According to HSE06, orthorhombic CdSb2Sr2 (Cmc21) (+1% axial strain in the [001] direction) has a lowest zone-centre optic mode frequency (negative when imaginary) of 52.03 cm-1. According to PBEsol, monoclinic Ca2Cl3O2 (C2/m) (-1% axial strain in the [100] direction) has an average volume per atom of 22 A^3/atom. According to r2SCAN, monoclinic Cl4HgPb2 (C2/m) has a lowest zone-centre optic mode frequency (negative when imaginary) of 13.57 cm-1. At the r2SCAN level, hexagonal HfNSnZr (P-6m2) shows a density of electronic states g(E) within roughly 0.2 eV on either side of the Fermi level of 0.394 states/eV per atom. According to r2SCAN, tetragonal Co3MoRh3Ti (P-4m2) has a density of 10.32 g/cm³, a ⟨dNN⟩ of 2.596 Å, a unit-cell parameter a of 3.703 Å, a c-axis length of 7.382 Å and an average Rh-site bond length (12 nearest neighbors) of 2.620 Å. At the MACE-MPA-0+D3(BJ) (machine-learned potential) level, CsRb2ReO4 (I-4) (remark: without LO-TO splitting) shows an ω_max(Γ) of 795 cm-1. At the PET-OMat-S (machine-learned potential) level, monoclinic Ca3Cd2Sb4 (C2/m) shows a ΔEf of -0.6 eV/atom. According to PBEsol, CoO2Pd delafossite (remark: doubtful: two programs disagree under PBEsol) has a Drude ħω_p (c-axis component) of 0.335 eV and a ρλ along the c-axis of 1990 10⁻¹⁶ Ω m². In experiments on it, the plasma energy is 0.285 eV (single crystal, along c, 295 K, polarized reflectance). According to PBEsol, orthorhombic IrNiPtTi (Pmmm) has an aggregate shear-wave velocity VS of 3.029 km s⁻¹ and a ΘD (elastic) of 422.6 K. At the LDA level, monoclinic AlO4Os (P21/c) (remark: doubtful) shows an average volume per atom of 10 A^3/atom. According to r2SCAN+D3(BJ)-ATM, trigonal AlInO6W (P-31c) has a lowest zone-centre optic mode frequency (negative when imaginary) of 105.6 cm-1, an ε∞ (isotropic average) of 4.595, an isotropically averaged refractive index n(λ → ∞) of 2.144 and an optical anisotropy Δn (ne − no) of -0.110. At the PBEsol level, tetragonal Au4Hf (I4/m) (+0.5% axial strain in the [001] direction) shows a lowest zone-centre optic mode frequency (negative when imaginary) of 78.74 cm-1. According to r2SCAN, tetragonal AgBO4Sn (I-4) has an average volume per atom of 13 A^3/atom. At the BEEF-vdW level, orthorhombic CaO2Sn (Pmmn) shows a hole eff. mass (directional harmonic avg.) of 1.042 m₀. According to rVV10, monoclinic AsHf4PTe4 (C2/m) has a ΔEf of -0.9 eV/atom. At the SevenNet-l3i5 (machine-learned potential) level, TaNbGe (Fmmm) (on the lattice of TaNbSi) shows a lowest zone-centre optic mode frequency (negative when imaginary) of 94.65 cm-1. According to r2SCAN, tetragonal Fe2NbZr (P4/mmm) has a lowest zone-centre optic mode frequency (negative when imaginary) of 107.8 cm-1. At the PBEsol level, monoclinic PSrZn (C2/m) (remark: without LO-TO splitting) shows an ω_max(Γ) of 261 cm-1. According to rVV10, triclinic AsBrCl2 (P1) (remark: doubtful: it relaxed to a cell whose proportions differ from the given one's by over 8%) has a hole eff. mass (directional harmonic avg.) of 0.693 m₀, an arithmetic mean of the Voigt and Reuss shear moduli of 3.74 GPa, a Hill-averaged Young's modulus of 9.99 GPa and a ν_VRH of 0.336. At the HSE06+D3(BJ) level, monoclinic Ge2SSe3 (Cm) ((001) in-plane biaxial strain of -3.6%) (remark: without LO-TO splitting) shows an ω_max(Γ) of 436 cm-1. At the r2SCAN level, orthorhombic Ca2CuS3 (Immm) (remark: without LO-TO splitting) shows an ω_max(Γ) of 377 cm-1. According to r2SCAN, orthorhombic Cd2MgS2Te (Imm2) has a ΔEf of -0.9 eV/atom. At the PET-OMat-S (machine-learned potential) level, HfRhPdCu (Pmmm) shows an arithmetic mean of the Voigt and Reuss shear moduli of 83.45 GPa, a Hill-averaged Young's modulus of 216.5 GPa, a ν_VRH of 0.297, a longitudinal wave speed cL in a polycrystal of 4.833 km s⁻¹, an aggregate shear-wave velocity VS of 2.596 km s⁻¹ and a ΘD (elastic) of 348.9 K. According to MS0, trigonal strontium hexafluorozirconate (P312) has a calculated VBM–CBM gap of 7.7 eV.